DFT results

At the DFT (PBE) level, SnSi5C6 in P3m1 shows a static k value of 11.1.
According to PBEsol+D3(BJ), Ba2In2O5 in Ima2 has a volume of 16.7 Å^3/atom. Experimentally, it has a volume of 16.97 Å³/atom (diffraction).
At the DFT (PBE) level, CsK2ScV2O8 in P-3m1 (uniaxial strain ∥ [11-20]: -3%) shows a theoretical energy gap of 3.06 eV.
According to DFT-LDA, Sn2SiGe3 in P3m1 (+2% biaxial strain in the (0001) plane) has a volume of 25.7 Å^3/atom.